Simulation summary

Experimentally, unstrained WS2 (P63/mmc) has a highest zone-centre phonon of 438.3 cm⁻¹ (powder, 300 K, infrared reflectance). At the PBE+D3(BJ) level, WS2 (P63/mmc) (-2.4% biaxial strain in the (0001) plane) (remark: without LO-TO splitting) shows a highest phonon wavenumber at q = 0 (without LO–TO splitting) of 450 cm⁻¹.
According to MACE-MPA-0 (machine-learned potential), HfTa2CN2 (P-3m1) (remark: without LO-TO splitting) has a highest phonon wavenumber at q = 0 (without LO–TO splitting) of 592 cm⁻¹.
At the GFN1-xTB (tight binding) level, Sn2GeSi7 (Imm2) (remark: without LO-TO splitting) shows a highest phonon wavenumber at q = 0 (without LO–TO splitting) of 460 cm⁻¹.
According to DFT (PBE), AlIn3As4 (P-43m) (remark: without LO-TO splitting) has a highest phonon wavenumber at q = 0 (without LO–TO splitting) of 309 cm⁻¹.